Simulation summary

DFT (PBE) run on LaIrGe3 (I4mm), (100) surface, 8.9 Å film finished: computed band gap = 0.0 eV [measured: bulk LaIrGe3 (I4mm): band gap = 0 eV (a metal, no gap)]
DFT (PBEsol) run on RuCoGeSi(110) (No. 99), film 6.6 angstroms in thickness finished: computed band gap = 0.0 eV
PBE0 run on half-Heusler ScNiSb (F-43m), (110) surface, 10.7 Å film finished: computed band gap = 0.9 eV [measured: bulk ScNiSb (F-43m): band gap = 0.38 eV (Arrhenius fit of resistivity)]
DFT (PBE) run on CaCdZn2O4 (Amm2) finished: computed band gap = 0.9 eV
RPBE run on Nb-Co compound NbCo₃ (No. 194), (0001) facet, film 4.1 angstroms in thickness finished: computed band gap = 0.0 eV
r2SCAN meta-GGA run on Ga₂PAs (No. 156) finished: computed band gap = 1.3 eV [measured: Ga2PAs (alloy, F-43m): band gap = 2.0 eV (300 K)]
DFT (PBE) run on scandium aluminum antimonide ScAlSb₂ (No. 160), (11-20) facet, film 8.9 angstroms in thickness (remark: doubtful: the cells may differ in a second way, such as a distortion that only some of them made, so their differences needn't come from the stated change) finished: computed band gap = 0.3 eV
DFT (PBEsol) run on Pb5SnSe6 (C2/m) finished: computed band gap = 0.0 eV